Calculated properties

| compound | symmetry | system | theory | V/N [Å³ per atom] | measured |
|---|---|---|---|---|---|
| Ti2Te3I | P-3m1 | - | r2SCAN+rVV10 | 28.5 | - |
| KCuMnS2 | Imma | - | GGA-PBE | 20.3 | - |
| H4P2O7 | P1 | - | r2SCAN+rVV10 | 11.8 | - |
| NaSbS2 | C2 | - | r2SCAN meta-GGA | 24.1 | NaSbS2 (P-1): volume = 23.95 Å³/atom (diffraction) |
| Cs4CuO4 | C2/m | - | GGA-PBE | 25.7 | - |
| CsKNaSb | R3m | - | r2SCANh | 38.9 | - |
| MnAu | Pmn2_1 | - | r2SCAN meta-GGA | 16.3 | - |
| Na6O2Se | Fm-3m | - | r2SCAN meta-GGA | 20.5 | - |
| Tl3MnFeSe4 | P1 | - | r2SCAN meta-GGA | 29.8 | - |
| RbNiO2 | C2/m | - | r2SCAN+U | 12.9 | - |
| ErCuGe | P63mc | - | GGA-PBE | 18.6 | - |
| Mn6Fe3Se10 | C222 | - | r2SCAN meta-GGA | 24.6 | - |
| Sc2W15Au3 | P4/mmm | - | GGA-PBE | 16.9 | - |
| Fr2GeH6 | R3m | - | r2SCAN meta-GGA | 22.3 | - |
| (As4S5)(As4OS5) | Cm | no spin | r2SCAN+D4 | 26.0 | - |
| LaVO4 | P6222 | - | GGA-PBE | 18.1 | LaVO4 (P21/c): volume = 13.90 Å³/atom (293 K, diffraction) |
| VF3 | C2/c | - | r2SCAN meta-GGA | 14.5 | VF3 (R-3c): volume = 12.95 Å³/atom (diffraction) |
| YIrSi | Pnma | - | GGA-PBE | 18.1 | - |
| TiNbNi6 | P6_3/mmc | - | r2SCAN meta-GGA | 11.8 | - |
| TiBeSi2 | P4/nmm | - | r2SCAN meta-GGA | 12.7 | - |
| FeTiRuO6 | P2_1 | - | r2SCAN+U | 10.6 | - |
| SrOs2As2 | I4/mmm | - | r2SCAN meta-GGA | 20.2 | - |
| Hf3Ni2IrAl3 | P-62m | - | r2SCAN meta-GGA | 16.0 | - |
| CoTaO4 | I4_1md | - | r2SCAN+U | 10.9 | - |